C9H7N3 (P-1): calculated and measured properties

Volume. Calculations give 10.5 Å³/atom with HSE06+D3(BJ), 10.22 Å³/atom with r2SCAN+D3(BJ), 10.11 Å³/atom with r2SCAN+rVV10 and 10.2 Å³/atom with rVV10. Experiment gives 10.68 Å³/atom (100 K, diffraction).